First-principles data

AlHf4PC2 in P-6m2 (constrained to the Hf4InPC2 lattice) was studied in DFT-PBEsol, where its lowest q = 0 optical phonon frequency ν_opt (minus sign if imaginary) equals 65.89 cm⁻¹.
Ag2SiS3 in Cc was studied in DFT (r2SCAN), where its calculated band gap equals 1.82 eV.
In the lab, unstrained CoMn2Ge (F-43m) shows a saturation moment per atom of 0.7475 μB (polycrystal, 5 K, SQUID). Within DFT (r2SCAN), CoMn2Ge in F-43m ((001) biaxial strain, ε_∥ = -3%, ε_⊥ = 0) (remark: doubtful: the run may have ended in a false, metastable or unconverged electronic or spin state) is found to have a magnetization M of 2.12 Bohr magnetons per atom.
Within GAM, SnTl2Te in I-42d is found to have a formation energy from the elements of 0.06 eV per atom.